crystal, symmetry, case, functional, remark, V/N [A^3/atom], measured
La2CoNiCu2Si4, P4mm, -, r²SCAN, -, 16.5, -
monoclinic Zr6Al2PN, C2/m, -, PBEsol, -, 18.5, -
cubic YVNi4, F-43m, -, PET-OMat-S (machine-learned potential), not the ground state, 13.8, -
orthorhombic V3Al, Cmcm, -, PET-OMAD-S (machine-learned potential), -, 13.5, -
RuAl3, P63/mmc, -2% biaxial strain in the (11-20) plane, r²SCAN, -, 14.8, -
L10 FePt, P4/mmm, -, SCAN+rVV10, -, 13.4, volume 13.70 Å³/atom (diffraction)
KInMo2O8, P-3m1, -, PET-MAD-S 1.6 (machine-learned potential), -, 17.8, KInMo2O8 (Pnma): volume 15.81 Å³/atom (diffraction)
trigonal Pb3SeTe2, P-3m1, -, AM05, -, 32.5, -
tetragonal Nb5W2, I4/mmm, -, PET-OMat-S (machine-learned potential), -, 17.6, -
cubic FePtPdCu, F-43m, -, PBEsol, -, 13.3, -
monoclinic PtCoSn, C2/m, -, PBEsol, -, 15.1, -
orthorhombic La3FeAl2O9, Cmmm, uniaxial strain ∥ [010]: +0.8%, PET-OMat-S (machine-learned potential), -, 11.2, -
monoclinic Sn2Cd4Se3Te3, Cm, -, HSE06, -, 33.0, -
cubic LiLuNiPb, F-43m, biaxially strained by +0.5% in the (001) plane, PBEsol, -, 17.0, -
monoclinic ZrHfSe2Te2, P2/m, uniaxial strain ∥ [100]: +3%, LDA, -, 26.4, -
rhombohedral Sc2CS, R-3m, -, PBEsol, -, 14.8, -
orthorhombic Y2GaAl4Si, Amm2, -, r²SCAN, -, 19.0, -
Ag2As2SeS, Pc, -, rev-vdW-DF2, -, 21.2, -
orthorhombic HfMo5, Cmmm, -, HSE06, -, 16.1, -
tetragonal MnNiSn4, P4/mmm, -, r²SCAN, not the ground state, 21.4, -
trigonal SrNb2S6, P-31m, -, BLYP, -, 26.7, -
WMo2S2Se4, Cm, -1.2% biaxial strain in the (001) plane, r²SCAN+D3(BJ), -, 19.4, -
tetragonal ordered Ga0.2Al0.8N, I4/m, uniaxial strain ∥ [100]: -4.5%, PET-MAD-S 1.6 (machine-learned potential), -, 8.3, -
HfZrB4, P6/mmm, -3% biaxial strain in the (10-10) plane, PBEsol, -, 9.4, -
trigonal KTlZn2P2, P-3m1, -, PBEsol, -, 23.2, -
tetragonal Nb2Co2SiGe, P-4m2, uniaxial strain ∥ [001]: +2.4%, MS-PBEl, -, 15.0, -
orthorhombic RhSbS, Pmn2_1, -, r²SCAN, -, 19.2, -
rhombohedral Lu2CCl2, R-3m, at 3 gigapascals, HSE06+D3, -, 19.3, -
tetragonal Fe2TeS6, P4_2/mnm, at 10 gigapascals, r²SCAN, -, 16.8, -
hexagonal HfCo3B2, P6/mmm, -, optB88-vdW, -, 10.2, volume 10.27 Å³/atom (diffraction)
bcc Ar, Im-3m, -, rVV10, -, 34.3, -
trigonal BaIrGeO6, P312, biaxially strained by -1% in the (0001) plane, r²SCAN, -, 14.5, -